DFT results

1. PbSb2O6-type nickel antimonate: DFT (r2SCAN) maximum site-projected spin moment 1.718 μB; vs expt.: NiSb2O6 (P42/mnm): ordered moment 1.6 μB (for Ni, 1.5 K, neutron powder diffraction)
2. tetragonal CuSr₂SO₆ [I4/m, no. 87]: DFT (LDA) maximum site-projected spin moment 0.512 μB
3. trigonal IrZnF₆ [P3̄1c, no. 163]: MVS maximum site-projected spin moment 0.757 μB
4. orthorhombic NiInCaO₄ [P2₁2₁2₁, no. 19]: PBE+U maximum site-projected spin moment 2.020 μB
5. trigonal Li₂MoF₆ (lithium hexafluoromolybdate(IV)) [P312, no. 149]: hybrid DFT (HSE06) maximum site-projected spin moment 1.769 μB
6. tetragonal MnTlCsCl₄Br₂ [I4̄m2, no. 119]: DFT (r2SCAN) maximum site-projected spin moment 3.124 μB
7. trigonal VMoW₂Te₈ [P3m1, no. 156], -0.75% isotropic strain within the (0001) plane: hybrid DFT (HSE06) maximum site-projected spin moment 1.415 μB
8. Na2LiMnH6 [P-3m1]: hybrid DFT (HSE06) maximum site-projected spin moment 1.698 μB